Computed values

Compound  Symmetry  System  experiment  Theory  Result
MgIn3O  Pm-3m  -  -  r²SCAN  atomic volume 22 Å³/atom
Lu2B  Fm-3m  -  -  PBEsol+U  atomic volume 20 Å³/atom
Ni8LiCu3  P-3m1  -  -  mBEEF  magnetic moment per atom 0.4 μB/atom
Nb3Sc2Zn  P4/mmm  on the lattice of Zr3Sc2Zn  -  vdW-DF3-opt2  theoretical band-gap energy 0.0 eV
Sr6Bi3IBr2  C2/m  +4.5% biaxial strain in the (001) plane, other dimensions held  -  r²SCAN  lowest Γ-point phonon frequency excluding acoustic modes (imaginary reported as negative) -26.62 cm⁻¹
TaMoCN  Pmm2  -  -  HSE  theoretical band-gap energy 0.0 eV
NbBTe  R-3m  -  -  DFT-LDA  atomic volume 16 Å³/atom
CuBiOTe  P4/nmm  +1.5% uniaxial strain along [100]  unstrained CuBiOTe (P4/nmm): band gap = 0.4 eV (optical measurement)  vdW-DF-cx  theoretical band-gap energy 0.0 eV